Computed values

CaTi2O4 (Cmcm), Pb substituting for Ti, 1 in 12 by r²SCAN → electronic DOS in a window of about ±0.4 eV centered on the Fermi energy 0.414 states/eV per atom
In3AlSbP2As (Ima2) by GGA-PBEsol → volume per atom 26.9 Å^3/atom
(110) monoclinic Ga2MgGeO6 surface (C2/c, #15), t_film = 12.9 Å by SevenNet-l3i5+D3(BJ) (machine-learned potential) → E_surf 1.12 J/m2
(110) tetragonal CdF2 surface (P4_2/mnm, #136), t_film = 14.5 Å by GGA-PBEsol → calculated minimum direct band gap 2.415 eV; vs observed: bulk CdF2 (Fm-3m): smallest direct gap = 8.7 eV
(11-20) rhombohedral GeSi3C surface (R-3m, #166), t_film = 5.4 Å by GGA-PBEsol → E_surf 0.99 J/m2
trigonal ordered NbS0.5Se0.5Te (P3m1, #156) by rev-vdW-DF2 (remark: doubtful: the cell's symmetry or starting geometry may have kept it from a lower structure) → electronic DOS in a window of about ±0.4 eV centered on the Fermi energy 0.726 states/eV per atom
MgRh2 (Fd-3m), Ir substituting for Rh, 1 in 16 by r²SCAN+SOC → ΔE_sub 0.02 eV
monoclinic ordered BaMgAuSi0.5Ge1.5 (C2, #5) by OFR2 (remark: doubtful: it includes the strain energy of another functional's geometry) → mixing energy relative to BaMgAuSi2 and BaMgAuGe2 in the I-4m2 structure -2.734 meV/atom
tetragonal Fe3MnSe4 (P-42m, #111), In_Mn center, substituted fraction x = 1/4 by rev-vdW-DF2 → electronic DOS in a window of about ±0.4 eV centered on the Fermi energy 0.941 states/eV per atom, DOS spin polarization near EF -25.71 %, total spin magnetic moment of the cell 3.412 μ_B, maximum local spin moment 2.492 μ_B
monoclinic BiLuBa2O6 (C2/m, #12), V_Ba× center, periodic cell with 30 atoms by r²SCAN+rVV10 → total spin magnetic moment of the cell 2 μ_B, maximum local spin moment 0.190 μ_B
ScInSe2 (R-3m) by r²SCAN → E_f -1.37 eV atom⁻¹
AlCr4V, (101)-oriented film, about 8 Å thick, with iron in place of the outermost chromium by GGA-PBEsol → calculated bandgap 0.00 eV
monoclinic ZnGe2O5 (C2/c, #15) by GGA-PBEsol (remark: doubtful) → harmonic average of the effective mass of holes over crystal directions 2.376 m0
rhombohedral TaSnHfSe6 (R3, #146) by HSE06+D3(BJ) → electronic DOS in a window of about ±0.4 eV centered on the Fermi energy 0.180 states/eV per atom
tetragonal AgW4 (I4/m, #87), Cu_Ag center, substituted fraction x = 1/5 by DFT-LDA → electronic DOS in a window of about ±0.4 eV centered on the Fermi energy 0.780 states/eV per atom
(001) orthorhombic InCa3N3 surface (Cmcm, #63), t_film = 12.5 Å by HISS → calculated minimum direct band gap 1.522 eV
orthorhombic PdTaTe5 (Cmcm, #63) by rev-vdW-DF2 → volume per atom 27.8 Å^3/atom
(110) cubic RuBa2LiO6 surface (Fm-3m, #225), t_film = 8.5 Å by r²SCAN+D3(BJ)-ATM → electronic DOS in a window of about ±0.2 eV centered on the Fermi energy 0.342 states/eV per atom, DOS spin polarization near EF 98.98 %, maximum local spin moment 1.007 μ_B
(010) orthorhombic Na2CsH2F surface (Immm, #71), t_film = 11.5 Å by PBEsol+D3 → ionization potential 3.64 eV
(100) tetragonal AlAu surface (P4/nmm, #129), t_film = 10.6 Å by HSE → calculated bandgap 0.00 eV; vs observed: bulk AlAu (phase not stated): band gap = 0 eV (metallic, no gap)
orthorhombic Bi2SeO6 (Ccce, #68) by GGA-PBEsol → wavenumber of the lowest-lying optical phonon at the Brillouin zone centre (negative if imaginary) 56.05 1/cm
CaPtAl (P4/nmm), (100) surface, 6.3 Å film by r²SCAN → work function φ 3.38 eV
Ca2Pd4InSb3 (P-4m2), neutral In-on-Sb antisite (4-fold site), 30-atom cell, from the pure elements by MACE-MPA-0 (machine-learned potential) → formation energy E_f 0.19 eV
(10-10) hexagonal Ir3ZrY2 surface (P6_3/mmc, #194), t_film = 4.9 Å by r²SCAN → work function φ 3.28 eV
monoclinic GaAl2Te3 (C2/m, #12) by PET-OMat-S (machine-learned potential) → E_f -0.24 eV atom⁻¹
orthorhombic ZrAg2K2Te4 (C222, #21) by r²SCAN (remark: doubtful) → average electron effective mass 0.63 m0
monoclinic ordered BeZnTe0.5S1.5 (Cm, #8) by HSE (remark: doubtful) → harmonic average of the effective mass of holes over crystal directions 0.357 m0
AlB2-type MgB2 (P6/mmm), Nb substituting for Mg, 1 in 8 by r²SCAN → ΔE_sub -1.57 eV
Sc4C3 (I-43d), Ag substituting for Sc, 1 in 16 by r²SCAN+rVV10 (remark: doubtful: it includes the strain energy of another functional's geometry) → ΔE_sub 4.19 eV
monoclinic ordered Y2Te0.5S0.5Se2 (Cm, #8) by r²SCAN (remark: doubtful: two programs disagree under PBEsol) → harmonic average of the effective mass of holes over crystal directions 0.652 m0
(100) tetragonal BiIn surface (P4/nmm, #129), t_film = 4.9 Å by SevenNet-l3i5 (machine-learned potential) → E_surf 0.25 J/m2
(100) monoclinic Ni8PtCo4 surface (C2/m, #12), t_film = 3.9 Å by EAM (force field) → E_surf 2.32 J/m2